r²SCANh run on cubic BaSnO3 in Pm-3m finished: calculated min. direct gap = 3.01 eV, calculated band gap including spin-orbit coupling = 2.55 eV, ρ = 7.23 g/cc, energy above the lowest-energy combination of other phases = -38 meV per atom; vs experiment: smallest direct gap = 3.57 eV (cubic perovskite, single crystal, 300 K, STEM-EELS), band gap = 3.0 eV (perovskite, approximate), density = 7.24 g/cm³ (cubic, 298 K)
DFT-HSE06 run on monoclinic Lu₂WO₆ in P2/c, no. 13 finished: calculated min. direct gap = 4.81 eV, ρ = 9.70 g/cc, energy above the lowest-energy combination of other phases = -13 meV per atom
DFT-HSE06 run on rhombohedral YSc(BO₃)₂ in R3̄, no. 148 finished: calculated min. direct gap = 6.65 eV, calculated band gap including spin-orbit coupling = 6.65 eV
HSE06+D3 run on orthorhombic HfSnS₃ in Pnma, no. 62 finished: calculated min. direct gap = 1.42 eV, ρ = 5.82 g/cc, energy above the lowest-energy combination of other phases = -6 meV per atom; vs experiment: density = 5.578 g/cm³ (orthorhombic, calculated from X-ray cell)
HSEsol run on orthorhombic InS finished: calculated min. direct gap = 2.48 eV, calculated band gap including spin-orbit coupling = 2.04 eV, ρ = 5.18 g/cc, energy above the lowest-energy combination of other phases = -42 meV per atom; vs experiment: smallest direct gap = 2.58 eV (orthorhombic, single crystal, 10 K, optical absorption), band gap = 1.9 eV (orthorhombic), density = 5.18 g/cm³
DFT-HSE06 run on triclinic Na₂Se₂O₇ in P1̄, no. 2 finished: calculated min. direct gap = 5.27 eV, calculated band gap including spin-orbit coupling = 5.17 eV
r²SCAN0 run on Ba2O(SeO4) in C2/m finished: calculated min. direct gap = 5.03 eV, ρ = 4.86 g/cc, energy above the lowest-energy combination of other phases = 9 meV per atom
HSEsol run on monoclinic PbZrO₄ in P2/c, no. 13 finished: calculated min. direct gap = 3.76 eV, ρ = 7.90 g/cc, energy above the lowest-energy combination of other phases = 41 meV per atom
r²SCAN+rVV10 run on monoclinic Ca₃Ge₂As₄ in P2₁/c, no. 14 finished: calculated min. direct gap = 0.95 eV
DFT-r2SCAN run on tetragonal Cu₂CdSnTe₄ in I4̄2m, no. 121 finished: calculated min. direct gap = 0.16 eV
DFT-HSE06 run on cubic Sr₆SnO₈ in Fm3̄m, no. 225 finished: calculated min. direct gap = 4.05 eV
DFT-r2SCAN run on monoclinic CoV₂Se₄ in C2/m, no. 12 finished: calculated min. direct gap = 0.12 eV